Formula & Space group & Method & Remark & Result & measured \\
\hline
rock-salt RbBr & - & HSEsol & - & Debye temperature θ$_D$ 141 K & Debye temperature 129 K (from elastic constants) \\
Tl$_4$Nb$_2$S$_{11}$ & P-1, No. 2 & AM05 & - & V/N 27 Å³ per atom & volume 25.44 Å³/atom (diffraction) \\
Li$_2$MoO$_3$(TeO$_3$) & P2$_1$/c, No. 14 & PBE+U & - & unit-cell edge length a 5.421 angstrom; lattice parameter b 13.369 angstrom; c 8.546 angstrom; β 124.71 ° & - \\
CrB-type ScSi & - & DFT-PBE & - & formation energy -0.8 eV atom⁻¹ & - \\
monoclinic CuO & C2/c & vdW-DF2 & without LO-TO splitting & highest-frequency Γ mode without LO–TO splitting 490 1/cm & highest zone-centre phonon 633.5 cm⁻¹ (monoclinic tenorite, powder, in situ Raman) \\
TiOCl & Pmmn & optB88-vdW & - & magnetization M 0.0 μB per atom & - \\
rock-salt VN & Fm-3m, No. 225 & DFT (r2SCAN) & - & formation energy -1.2 eV atom⁻¹ & formation enthalpy -218 kJ/mol, or -1.13 eV/atom (face centred cubic) \\
hexagonal YAlO3 & P63/mmc & DFT-PBE & - & formation energy -3.2 eV atom⁻¹ & YAlO3 (perovskite, Pnma): formation enthalpy -1813.4 kJ/mol (298 K) \\